Simulation summary

GaBiO4 (P3121), under biaxial strain of -3% in the (0001) plane by DFT (PBE) → volume 16.2 Å³/atom
Sc2GeSiO7 (Cm) by revPBE (remark: doubtful: it includes the strain energy of another functional's geometry) → formation energy -2.66 eV/atom
ordered Ca0.5Sr0.5TiO3 (Amm2) by DFT (PBE) → calculated band gap 2.15 eV
TiCrC2 (P4/mmm) by SCAN (remark: not the ground state) → magnetic moment 0.44 μB/atom
Ag5PS4Cl2 (Amm2) by DFT (PBE) → calculated band gap 1.33 eV [expt.: band gap = 2.71 eV (powder, UV-vis-NIR diffuse reflectance)]
δ′-niobium nitride by revPBE → density of states within about 0.2 eV of the Fermi level 0.198 states/eV per atom, mean Fermi velocity 4.701 10⁵ m/s
magnesium germanium nitride (MgGeN2) (P3m1) by r2SCAN meta-GGA → bulk modulus 144 GPa
Al3AgSn (Cm) by DFT (PBE) (remark: without LO-TO splitting) → highest zone-center phonon 316 cm-1
Sn4C9Si3 (P3m1) by DFT (PBE) (remark: doubtful: it includes the strain energy of another functional's geometry) → formation energy 0.87 eV/atom
ordered Ga0.5Al0.5As (R3m) by HSE06 hybrid DFT → calculated smallest direct gap 1.904 eV
IrPt3 (P4/mmm) by PET-OMat-S (machine-learned potential) → volume 15.3 Å³/atom
FeCoNi (P2/m) by DFT (PBE) → volume 11.2 Å³/atom
zinc-blende indium antimonide (F-43m), ε_[001] = -2%, uniaxial by PBE+D3(BJ) → volume 34.9 Å³/atom [expt.: unstrained InSb (F-43m): volume = 33.98 Å³/atom (diffraction)]
TiRuO4 (P-421m), -0.5% uniaxial strain along [001] by DFT (PBE) → lattice constant a 4.674 Å, lattice constant c 5.849 Å, density 5.535 g/cm³, mean distance to the nearest neighbour 1.947 Å, shortest distance from Ti to its first shell of neighbours 1.947 Å, longest distance from Ti to its first shell of neighbours 2.020 Å
FePtPd2Ni4 (P4mm) by EAM (force field) → lowest optical phonon at the zone centre (negative if imaginary) 105.9 cm⁻¹
simple cubic tin, external pressure of 4 GPa by DFT (PBEsol) → density of states within about 0.2 eV of the Fermi level 0.519 states/eV per atom, mean Fermi velocity 13.71 10⁵ m/s